Computed values

compound	symmetry	case	measured	theory	remark	result
Mo3ReS5TeSe2	#6	-	-	LDA	doubtful: it includes the strain energy of another functional's geometry	enthalpy of mixing ΔH_mix from the Pm end members Mo3ReS5Se3 and Mo3ReS5Te3 3.919 meV per atom
CoPtGeSi	Pmn21	(100) surface, 7.0 Å film	-	optB86b-vdW	doubtful: it includes the strain energy of another functional's geometry	surface formation energy 2.01 J/m2
alpha-GeTe	R3m	-	GeTe (Fm-3m): volume 27.16 Å³/atom (diffraction)	PBE	-	mean atomic volume 27.9 Å³ per atom
Ti3Ta3Al2C4	#156	-	-	MACE-MPA-0 (machine-learned potential)	-	bulk modulus K 208 GPa
KInS2	R-3m	(11-20) surface, 5.9 Å film	-	PBE0@PBE	-	calculated E_g (direct) 3.460 eV
CaPbB4C4	#97	-	-	PBE	-	mean atomic volume 11.7 Å³ per atom
tungsten mononitride(10-10) surface	#186	7.5 Å slab	-	PBEsol	-	average distance from each atom to its closest neighbor 1.968 Å; height difference between the highest and lowest nuclei in the film 5.918 Å; shortest interatomic distance 1.914 Å
TaWMo2P4	#38	-	-	r²SCAN	-	density of states within about 0.4 eV of the Fermi energy 0.428 states/eV per atom
Na3Sn	-	(100) film, about 10 Å thick	-	PBEsol	-	cell parameter a 4.800 Å; unit-cell parameter b 9.512 Å; average distance from each atom to its closest neighbor 3.194 Å; separation of the outermost nuclei along the surface normal 7.674 Å
BaFe2S4	#173	Ni_Fe, 1 out of 8	-	PBEsol	-	cell parameter a 5.947 Å; unit-cell parameter c 10.95 Å; average bond length at the dopant site (4 nearest neighbors) 2.145 Å; ΔV/V (per-atom volumes) -1.155 %
WSnTe4	Imma	(110) surface, 8.4 Å film	-	PBEsol	-	density of states within about 0.2 eV of the Fermi energy 0.523 states/eV per atom
FeSi-type PtAl	-	-	formation enthalpy -199.9 kJ/mol (quoted from the de Boer and Pretorius compilations)	PBE	doubtful: it includes the strain energy of another functional's geometry	formation energy from the elements -1.03 eV per atom
orthorhombic perovskite barium titanate	-	Cl_O (next to 2 Ti), 5.56% Cl-doped	-	PBEsol	-	cell parameter a 4.200 Å; unit-cell parameter b 5.600 Å; unit-cell parameter c 5.608 Å; average bond length at the dopant site (2 nearest neighbors) 2.340 Å; ΔV/V (per-atom volumes) 4.010 %
TaSiAs(100) surface	#129	8.8 Å slab	-	PBE	-	average distance from each atom to its closest neighbor 2.590 Å; height difference between the highest and lowest nuclei in the film 7.085 Å; shortest interatomic distance 2.479 Å
Ga2PSb	-	(11-20)-cut slab, roughly 8 Å in thickness, a {110} face of the cubic parent, outermost antimony substituted with bismuth	-	LDA	-	ionization potential 4.77 eV
GeSb2Se2Te2	#166	As_Se, 1 out of 8	-	PBEsol	-	density of states within about 0.4 eV of the Fermi energy 0.329 states/eV per atom
Sc2TaNbO8	#5	-	-	PBE	-	orientationally averaged effective hole mass (harmonic average) 2.256 m_0; Voigt–Reuss–Hill shear modulus 54.00 GPa; VRH Young's modulus 144.6 GPa; maximum phonon frequency at Γ (simulation cell) 788.2 1/cm; enthalpy of mixing ΔH_mix from the C2/c end members ScTaO4 and ScNbO4 0.371 meV per atom; ν (Hill average) 0.339
manganese disilicide(101) surface	#140	5.4 Å slab	-	r²SCAN	doubtful	electron work function 4.70 eV
ilmenite potassium metaantimonate	-	-	-	LDA	-	CBM effective mass 0.45 m_0
4H-tin disulfide	#186	two-dimensional crystal, 2 ML	bulk SnS2 (4-layer polytype, P63mc): band gap 2.22 eV (optical absorption)	HSE06@PBE	-	calculated band gap E_g 2.21 eV
CaAlSi	-	(11-20)-cut slab, approximately 10 Å thick, indexed in the ordered unit cell, with Ba on the outermost Ca sites	-	PBEsol	-	electron work function 3.17 eV
MgSnZn8O10	#81	-	-	PBEsol	-	CBM effective mass 0.43 m_0
WTeO6	R-3	neutral W vacancy, under +1% of biaxial strain in the (0001) plane (on the ordered crystal's own axes), 32-atom cell	-	PBE	-	total spin moment per cell 6.002 μB; maximum site-projected spin moment 0.716 μB
BiSbSe3	R3m	-	-	GLLB-SC	doubtful: the gap is so narrow that the bands may be inverted	orientationally averaged effective hole mass (harmonic average) 0.111 m_0